Calculated properties

HSE06 hybrid DFT run on TaNb2Ag6In3 (Cmmm) finished: formation energy = 0.19 eV/atom
HSE06 hybrid DFT run on Cs3KAuCl3 (#123) finished: density = 3.575 g/cm³, mean distance to the nearest neighbour = 3.495 Å, lattice constant a = 7.018 Å, lattice constant c = 6.989 Å, mean distance from K to its 6 nearest neighbours = 3.504 Å, mean distance from Cs to its 6 nearest neighbours = 3.504 Å
r2SCAN meta-GGA run on BaPdO3 (#186), +2.4% strain along the [11-20] axis, no transverse cell relaxation (remark: without LO-TO splitting) finished: highest zone-center phonon frequency = 601 cm-1
HSE06 hybrid DFT run on AlIn3P3Sb (#6) finished: mean distance from In to its 4 nearest neighbours = 2.617 Å, mean distance from Al to its 4 nearest neighbours = 2.474 Å
r2SCAN meta-GGA run on Y2PtZn (#38) finished: density = 8.023 g/cm³, mean distance to the nearest neighbour = 2.855 Å, lattice constant a = 4.438 Å, lattice constant b = 3.830 Å, lattice constant c = 10.68 Å, mean distance from the Zn site to its 9 nearest neighbours = 2.947 Å
MACE-MPA-0 (machine-learned potential) run on CaAu2AgZn2 (#164), -3% biaxial strain parallel to (0001), zero out-of-plane strain finished: energy relative to the unstrained cell = 22.19 meV/atom, mean in-plane stress, positive in tension = -6.514 GPa
PET-OMAD-S (machine-learned potential) run on Ta5NbN6 (#139) finished: elastic Debye temperature = 533.0 K
DFT (PBEsol) run on CsKAg2O4 (#5) finished: mean electronic relative permittivity = 3.826, long-wavelength refractive index (mean over directions) = 1.956
HSE06 hybrid DFT run on Sc3Cu4Si2 (#189) finished: volume = 15.7 Å³/atom
r2SCAN meta-GGA run on FrTlInCl3 (Cmmm) finished: volume = 37.8 Å³/atom
DFT (PBEsol) run on AgCd2GaTe4 (I-42m), +1% biaxial strain in the (001) plane, other dimensions held finished: energy relative to the unstrained cell = 1.872 meV/atom, mean in-plane stress, positive in tension = 0.917 GPa
MACE-MPA-0 (machine-learned potential) run on Ba2IrO4 (#139), uniaxially strained by -0.5% along [110] finished: lowest optical phonon at the zone centre (negative if imaginary) = 80.14 cm⁻¹
r2SCAN meta-GGA run on NaScPb2O6 (#146), biaxially strained by -0.5% in the (10-10) plane finished: lattice constant c = 14.67 Å, density = 7.272 g/cm³, mean distance to the nearest neighbour = 2.126 Å, shortest distance from Pb to its first shell of neighbours = 2.120 Å, longest distance from Pb to its first shell of neighbours = 2.283 Å, strain normal to the (10-10) plane = 0.434 %
r2SCAN meta-GGA run on BaCdOPo (#186), biaxially strained by +2.25% in the (10-10) plane finished: lowest optical phonon at the zone centre (negative if imaginary) = 25.25 cm⁻¹
rMS-RPBEl run on Au2S (Pn-3m), at 4 GPa finished: volume = 23.5 Å³/atom; vs measured: Au2S (Pn-3m) at ambient pressure: volume = 21.09 Å³/atom (diffraction)
DFT (PBEsol) run on trigonal barium disilicide (#164), at a pressure of 2 GPa (remark: doubtful) finished: mean Fermi velocity = 5.829 10⁵ m/s